First-principles data

With r2SCAN, we obtain for Ra2AcSbO6 (R-3, no. 148) a volume of 17.3 Å³/atom.
Calculations on IrBe2 (Cmcm, no. 63) with r2SCAN yield a volume of 10.1 Å³/atom.
With PBE, we obtain for ScTi2B2N2 (R-3m, no. 166) a volume of 9.6 Å³/atom.
Calculations on ThIrCl (P4/nmm) with r2SCAN+rVV10 yield a volume of 23.0 Å³/atom.
In the lab, NaCuSe (P4/nmm) shows a volume of 19.11 Å³/atom (diffraction). With PBE, we obtain for NaCuSe (P4/nmm, no. 129) a volume of 19.3 Å³/atom.
Calculations on K2ReI2Cl4 (I4/mmm, no. 139) with r2SCAN+rVV10 yield a volume of 30.5 Å³/atom.
With PBE, we obtain for ZrTaP (P4/nmm, no. 129) a volume of 17.4 Å³/atom.
With r2SCAN, we obtain for TiCoRuGa (F-43m, no. 216) a volume of 13.0 Å³/atom.
With r2SCAN, we obtain for Cs3Au3As2 (R-3m, no. 166) a volume of 33.9 Å³/atom.
Experiment gives YbMo6S8 (R-3) a volume of 18.36 Å³/atom (diffraction). Calculations on YbMo6S8 (P-1, no. 2) with r2SCAN yield a volume of 20.0 Å³/atom.
Calculations on RbBi2F7 (C2/m, no. 12) with r2SCAN+rVV10 yield a volume of 16.7 Å³/atom.
Calculations on Li6Ge3IrO12 (P1) with r2SCAN yield a volume of 9.4 Å³/atom.